{"compound": "Au2V2F15", "space_group": "P-1, #2", "method": "r²SCAN+U", "remark": "the magnetic order is undecided", "largest atomic moment [μB]": 0.54, "magnetisation [T]": 0.00, "lead of parallel spins over the best other order [meV per magnetic atom]": -1}
{"compound": "CeNi4Pb", "space_group": "F-43m, #216", "method": "DFT (r2SCAN)", "largest atomic moment [μB]": 0.31, "magnetisation [T]": 0.12, "size of the spin polarisation at Fermi level [%]": 6, "lead of parallel spins over the best other order [meV per magnetic atom]": 8}
{"compound": "cubic CsVF3", "method": "r²SCAN+U", "largest atomic moment [μB]": 2.32, "magnetisation [T]": 0.00, "lead of parallel spins over the best other order [meV per magnetic atom]": -26}
{"compound": "LuFeCo", "space_group": "Imma, #74", "method": "DFT (r2SCAN)", "largest atomic moment [μB]": 2.66, "magnetisation [T]": 0.82, "size of the spin polarisation at Fermi level [%]": 33, "lead of parallel spins over the best other order [meV per magnetic atom]": 136}
{"compound": "Cs2CrI4", "space_group": "P2_1/m, #11", "method": "r²SCAN+rVV10", "remark": "the magnetic order is undecided", "largest atomic moment [μB]": 3.58, "magnetisation [T]": 0.14, "lead of parallel spins over the best other order [meV per magnetic atom]": 0.0}
{"compound": "RbRuBrF5", "space_group": "P2_1/m, #11", "method": "DFT (r2SCAN)", "largest atomic moment [μB]": 1.51, "magnetisation [T]": 0.00, "lead of parallel spins over the best other order [meV per magnetic atom]": -26}
{"compound": "Co2B2O5", "space_group": "P-1, #2", "method": "DFT-PBE", "largest atomic moment [μB]": 2.48, "magnetisation [T]": 0.00, "lead of parallel spins over the best other order [meV per magnetic atom]": -13}
{"compound": "LaCo8Si5", "space_group": "I4/mcm, #140", "method": "DFT (r2SCAN)", "largest atomic moment [μB]": 1.63, "magnetisation [T]": 0.60, "size of the spin polarisation at Fermi level [%]": 70}
{"compound": "Li2MoCl4", "space_group": "P4/mcc, #124", "method": "r²SCAN+U+rVV10", "largest atomic moment [μB]": 2.60, "magnetisation [T]": 0.00, "lead of parallel spins over the best other order [meV per magnetic atom]": -456.3}
{"compound": "GdC2", "space_group": "P4_2/mnm, #136", "method": "DFT-PBE", "largest atomic moment [μB]": 6.80, "magnetisation [T]": 0.00, "size of the spin polarisation at Fermi level [%]": 0.0, "lead of parallel spins over the best other order [meV per magnetic atom]": -24}
{"compound": "Sm2VRh3Si4", "space_group": "C222, #21", "method": "DFT (r2SCAN)", "remark": "4f moments left out", "largest atomic moment [μB]": 1.72, "magnetisation [T]": 0.00, "size of the spin polarisation at Fermi level [%]": 0.0, "lead of parallel spins over the best other order [meV per magnetic atom]": -15}
{"compound": "FeCo3", "space_group": "P4/mmm, #123", "method": "DFT (r2SCAN)", "largest atomic moment [μB]": 3.01, "magnetisation [T]": 2.25, "size of the spin polarisation at Fermi level [%]": 64, "lead of parallel spins over the best other order [meV per magnetic atom]": 196}
{"compound": "FeRe2O8", "space_group": "C2/m, #12", "method": "r²SCAN+U", "remark": "the magnetic order is undecided", "largest atomic moment [μB]": 3.48, "magnetisation [T]": 0.08, "lead of parallel spins over the best other order [meV per magnetic atom]": -1}
{"compound": "Na2Mn2BiAs", "space_group": "P4mm, #99", "method": "r²SCAN+rVV10", "largest atomic moment [μB]": 4.04, "magnetisation [T]": 0.00, "lead of parallel spins over the best other order [meV per magnetic atom]": -350}
{"compound": "Mn(SeO3)2", "space_group": "P2_1/c, #14", "method": "r²SCAN+U+rVV10", "largest atomic moment [μB]": 2.61, "magnetisation [T]": 0.29, "lead of parallel spins over the best other order [meV per magnetic atom]": 3}
{"compound": "BaMn2As2", "space_group": "I4/mmm, #139", "method": "DFT (r2SCAN)", "largest atomic moment [μB]": 3.94, "magnetisation [T]": 0.00, "lead of parallel spins over the best other order [meV per magnetic atom]": -441.3, "experiment": "ordered moment 3.9 μB (ThCr2Si2 type, for Mn)"}
{"compound": "SrReO3", "space_group": "R-3c", "method": "DFT (r2SCAN)", "largest atomic moment [μB]": 1.18, "magnetisation [T]": 0.00, "lead of parallel spins over the best other order [meV per magnetic atom]": -429}
{"compound": "Na3CrCl6", "space_group": "P-31c, #163", "method": "DFT (r2SCAN)", "largest atomic moment [μB]": 2.72, "magnetisation [T]": 0.15, "lead of parallel spins over the best other order [meV per magnetic atom]": 0.0}
{"compound": "SrCo2O4", "space_group": "Ama2, #40", "method": "r²SCAN+U", "largest atomic moment [μB]": 2.72, "magnetisation [T]": 0.00, "lead of parallel spins over the best other order [meV per magnetic atom]": -263}
{"compound": "LiGdS2", "space_group": "R-3m, #166", "method": "DFT-PBE", "largest atomic moment [μB]": 6.88, "magnetisation [T]": 0.00, "lead of parallel spins over the best other order [meV per magnetic atom]": -5}
{"compound": "CuBrCl5", "space_group": "P-1", "method": "r²SCAN+rVV10", "largest atomic moment [μB]": 0.53, "magnetisation [T]": 0.00, "lead of parallel spins over the best other order [meV per magnetic atom]": -4}
{"compound": "NaTcO(AsO4)", "space_group": "Pna21", "method": "DFT (r2SCAN)", "largest atomic moment [μB]": 1.50, "magnetisation [T]": 0.00}
{"compound": "CrOCl", "space_group": "Pmmn", "method": "r²SCAN+U", "remark": "the magnetic order is undecided", "largest atomic moment [μB]": 2.47, "magnetisation [T]": 0.70, "lead of parallel spins over the best other order [meV per magnetic atom]": 0.0}
{"compound": "Na3NiO3", "space_group": "Cmc2_1, #36", "method": "DFT (r2SCAN)", "largest atomic moment [μB]": 1.73, "magnetisation [T]": 0.00, "lead of parallel spins over the best other order [meV per magnetic atom]": -99}